* cubic Cr4PdGaS8 in F-43m: PBEsol+DMFT computed band gap 0.00 eV
* ScGaAl2N4 in Cmmm: GGA-PBEsol bulk modulus B 240 GPa
* orthorhombic Rb3AgI4 in Cmmm: r²SCAN (remark: doubtful) harmonic mean of the directional hole effective masses 2.376 m0
* α-RbN3: HSE06+BSE Eb (lowest direct exciton) 3.158 eV
* monoclinic K3Bi3TeS2Se3 in Cm: PET-MAD-S 1.6 (machine-learned potential) G_Hill 19.63 GPa, aggregate Young's modulus Y (VRH) 49.26 GPa, maximum phonon frequency at Γ (simulation cell) 208.4 cm⁻¹, mixing energy relative to KBiSSe and KBiTeSe in the R3m structure 14.18 meV atom⁻¹, Poisson's ratio (Hill) 0.255, aggregate compressional wave velocity VP 3.353 km s⁻¹
* Zn5HgS2Te4 in P3m1: WC computed band gap 0.00 eV
* cubic Rh3Co in Pm-3m: optB86b-vdW softest optical mode frequency at q = 0 (negative if unstable) 148.3 cm⁻¹
* rhombohedral Ge9Sn5 in R3m: LDA computed band gap 0.00 eV
* trigonal MgYAlPb2 in P3m1: WC average DOS within approximately ±0.2 eV of the Fermi level 0.214 states/eV per atom
* LaCuSb in P-6m2: HSE (remark: without LO-TO splitting) top zone-centre optical mode 210 cm⁻¹
* Tl2Au2Se3S in Amm2, +2.4% uniaxial strain along [010], other dimensions held: revTPSS average DOS within approximately ±0.2 eV of the Fermi level 0.052 states/eV per atom
* cubic Ca4Sc6O13 in I-43m: HSE (remark: without LO-TO splitting) top zone-centre optical mode 702 cm⁻¹
* 4H-SiC in P63mc, (0001) in-plane biaxial strain of -3.6%, no out-of-plane cell relaxation: HSE06+BSE n(589 nm) with excitonic effects 2.615 [expt.: unstrained SiC (4H, P63mc): refractive index 2.6]
* KTl2AlF6 in Fm-3m: SevenNet-l3i5 (machine-learned potential) (remark: doubtful: the cell is unstable against strain in DFT) elastic modulus C11 76.30 GPa, elastic modulus C12 23.17 GPa, elastic modulus C44 -0.67 GPa
* rhombohedral Mg4HgS2Se3 in R3m, under +2.4% shear between [11-20] and [0001]: GGA-PBEsol total energy per atom referenced to zero strain 0.625 meV atom⁻¹, shear stress component 0.331 GPa
* rhombohedral Cd2Zn3S2Te3 in R3m: MACE-MPA-0 (machine-learned potential) softest optical mode frequency at q = 0 (negative if unstable) 23.85 cm⁻¹
* SrO3 in Aea2, at 5 GPa: DD-PBE0 computed direct gap Eg,dir 6.445 eV
* Mn3Pt2 in P4/mmm, -1% uniaxial strain along [100]: r²SCAN (remark: not the ground state; doubtful; without LO-TO splitting) top zone-centre optical mode 262 cm⁻¹
* Zr2InN in P63/mmc, -1% biaxial strain in the (11-20) plane: GGA-PBEsol softest optical mode frequency at q = 0 (negative if unstable) 67.77 cm⁻¹
* marcasite-type RuSb2: LDA cell volume per atom 20.5 Å³/atom [expt.: volume 21.05 Å³/atom (diffraction)]
* MgTiSe3 in R-3: GGA-PBEsol cell volume per atom 21.6 Å³/atom
* tetragonal Mg4SeTe3 in I-42m, -1.6% equibiaxial strain in (001): LDA cell volume per atom 30.0 Å³/atom
* rhombohedral Ga3AlN3As in R3m: optB88-vdW (remark: doubtful: it includes the strain energy of another functional's geometry) enthalpy of formation -0.45 eV atom⁻¹
* NiGe in P4/nmm: GGA-PBEsol enthalpy of formation -0.28 eV atom⁻¹